Calculated properties

- NaY₂RuO₆ (space group P2₁/c, monoclinic): r2SCAN site magnetic moment (max.) 1.59 μB, magnetization 0.00 T, magnetic energy difference ΔE = E_other − E_FM (lowest-energy other order) -13 meV per magnetic atom
- ThFe₄Al₈ (space group I4/mmm, tetragonal): r2SCAN site magnetic moment (max.) 2.12 μB, magnetization 0.00 T, magnitude of the spin polarization at the Fermi level 0.00 %, magnetic energy difference ΔE = E_other − E_FM (lowest-energy other order) -20 meV per magnetic atom [experiment: ordered moment = 1 μB (powder, for Fe, 1.5 K, neutron diffraction)]